Simulation summary

* Sn3S2Se4 in #8: PBE+D3(BJ) a-axis lattice constant 13.56 Å, b-axis length 3.788 Å, c lattice constant 8.853 Å, ρ 5.526 g/cc, nearest-neighbor distance averaged over all atoms 2.655 Å, conventional-cell β 103.5 degrees
* AgIn3 in #194: PBEsol a-axis lattice constant 8.939 Å, c lattice constant 3.010 Å
* GeSb2Te4 in #160: rev-vdW-DF2 a-axis lattice constant 4.284 Å, c lattice constant 41.22 Å, ρ 6.286 g/cc, nearest-neighbor distance averaged over all atoms 2.992 Å, average layer-to-layer distance 13.74 Å; vs expt.: GeSb2Te4 (stable, layered, R-3m): density 6.467 g/cm³ (calculated from lattice parameters)
* Sn2GeSeTe2 in #156: PBE a-axis lattice constant 4.331 Å, c lattice constant 10.97 Å, ρ 6.003 g/cc, nearest-neighbor distance averaged over all atoms 2.942 Å, minimum interatomic distance 2.890 Å
* PbGe7 in #156, Al on the Ge site (Al_Ge) (site 1 of 7), 1 in 28: PBEsol a-axis lattice constant 4.096 Å, c lattice constant 13.67 Å, mean dopant–neighbour distance over the 4 closest atoms 2.470 Å, lattice volume change on a per-atom basis -0.037 %
* Ti2AuCu in #99: PBEsol a-axis lattice constant 3.192 Å, c lattice constant 5.933 Å
* Hf4TiN5 in #139: PBEsol a-axis lattice constant 3.149 Å, c lattice constant 22.30 Å
* TaWGeSi3 in #38, Zn on the Si site (Zn_Si) (next to 5 Si, 2 Ta and 3 W), 1 in 18: PBEsol a-axis lattice constant 4.606 Å, b-axis length 4.606 Å, c lattice constant 8.098 Å, mean dopant–neighbour distance over the 10 closest atoms 2.690 Å, lattice volume change on a per-atom basis 0.438 %
* Ti2NbTa2C5 in R3m: PBEsol a-axis lattice constant 3.108 Å, c lattice constant 37.93 Å
* NiGaS2Br2, 2D slab: r2SCAN a-axis lattice constant 3.448 Å, b-axis length 4.899 Å, nearest-neighbor distance averaged over all atoms 2.366 Å, thickness between the outermost atoms 5.391 Å, mean bond length at the Br site for 2-fold coordination 2.478 Å
* NbW2Mo3C6 in #156, B on the C site (B_C) (site 2 of 6), 5.56% B: r2SCAN a-axis lattice constant 2.939 Å, c lattice constant 17.08 Å, mean dopant–neighbour distance over the 6 closest atoms 2.247 Å, lattice volume change on a per-atom basis 0.514 %
* W3MoO12 in #75: PBEsol a-axis lattice constant 5.240 Å, c lattice constant 7.882 Å
* Mg2TiSiO6 in #146, Bi on the Si site (Bi_Si), 1 in 4: PBEsol a-axis lattice constant 5.021 Å, c lattice constant 13.76 Å, mean dopant–neighbour distance over the 6 closest atoms 2.184 Å, lattice volume change on a per-atom basis 5.596 %
* YAl2N3 in #11: r2SCAN a-axis lattice constant 5.658 Å, b-axis length 3.047 Å, c lattice constant 7.517 Å
* NiGe, (100) thin film, about 8 Å thick: PBE a-axis lattice constant 3.477 Å, b-axis length 5.843 Å, nearest-neighbor distance averaged over all atoms 2.379 Å, thickness between the outermost atoms 7.326 Å
* KNaVF6 in #216, Fe on the vanadium site (Fe_V), 1 in 4: PBEsol a-axis lattice constant 8.255 Å, mean dopant–neighbour distance over the 6 closest atoms 1.942 Å, lattice volume change on a per-atom basis 1.603 %
* AuIn2Sn2 in #42: PBEsol a-axis lattice constant 4.722 Å, b-axis length 4.732 Å, c lattice constant 21.37 Å, ρ 9.240 g/cc, nearest-neighbor distance averaged over all atoms 3.109 Å, mean bond length at the Sn site for 12-fold coordination 3.286 Å
* HfZrO4 in #88, N on the O site (N_O), 6.25% N: r2SCAN a-axis lattice constant 5.131 Å, c lattice constant 10.34 Å, mean dopant–neighbour distance over the 2 closest atoms 2.133 Å, lattice volume change on a per-atom basis 1.390 %
* MnNiTi2O6 in #146, Au on the Ni site (Au_Ni), 1 in 4: r2SCAN a-axis lattice constant 5.124 Å, c lattice constant 13.86 Å, mean dopant–neighbour distance over the 6 closest atoms 2.491 Å, lattice volume change on a per-atom basis 1.611 %
* SnGe4SeTe4 in #160: PBEsol a-axis lattice constant 4.170 Å, c lattice constant 52.37 Å, ρ 6.308 g/cc, nearest-neighbor distance averaged over all atoms 2.837 Å, minimum interatomic distance 2.833 Å
* CoNi3Si4 in #146, Mn on the Co site (Mn_Co), 1 in 4: PBEsol a-axis lattice constant 6.288 Å, c lattice constant 7.679 Å, mean dopant–neighbour distance over the 7 closest atoms 2.361 Å, lattice volume change on a per-atom basis 0.201 %
* WMoS2Te2 in #187: PBE+D3(BJ) a-axis lattice constant 3.307 Å, c lattice constant 12.98 Å
* TaNbC2 in #166: r2SCAN a-axis lattice constant 3.161 Å, c lattice constant 15.51 Å, ρ 11.06 g/cc, nearest-neighbor distance averaged over all atoms 2.229 Å, minimum interatomic distance 2.223 Å
* HfGeO4 in C2/c: PBE a-axis lattice constant 6.928 Å, b-axis length 10.62 Å, c lattice constant 4.899 Å
* CsRbSCl6 in F-43m, Ga substituting for S, 1 in 4: PBEsol a-axis lattice constant 9.995 Å, mean dopant–neighbour distance over the 6 closest atoms 2.377 Å, lattice volume change on a per-atom basis -0.442 %
* ScCu2PS2 in I4/mmm: PBEsol a-axis lattice constant 3.679 Å, c lattice constant 15.84 Å, ρ 4.137 g/cc, nearest-neighbor distance averaged over all atoms 2.396 Å, minimum interatomic distance 2.299 Å
* HfZrSiGeO8 in #119: PBEsol a-axis lattice constant 6.639 Å, c lattice constant 6.110 Å
* SrB4S7 in #31, La on the Sr site (La_Sr), 1 in 4: PBEsol a-axis lattice constant 13.06 Å, b-axis length 5.428 Å, c lattice constant 5.231 Å, mean dopant–neighbour distance over the 12 closest atoms 3.188 Å, lattice volume change on a per-atom basis -1.141 %
* Ge5Si9 in #160: PBEsol a-axis lattice constant 3.897 Å, c lattice constant 66.79 Å
* BaTi2As2O in #123: PBEsol a-axis lattice constant 4.006 Å, c lattice constant 7.235 Å; vs expt.: a = 4.046, c = 7.272 Å (powder)
* GaAlB2N4 in #156, O on the N site (O_N) (next to 1 B), 1 in 16: LDA a-axis lattice constant 2.817 Å, c lattice constant 9.537 Å, average distance from the dopant site to its nearest neighbor 1.429 Å, lattice volume change on a per-atom basis -0.195 %
* Zr3TiN4 in Pm-3m, Hf substituting for Ti, 1 in 4: PBE a-axis lattice constant 4.541 Å, mean dopant–neighbour distance over the 6 closest atoms 2.267 Å, lattice volume change on a per-atom basis 1.002 %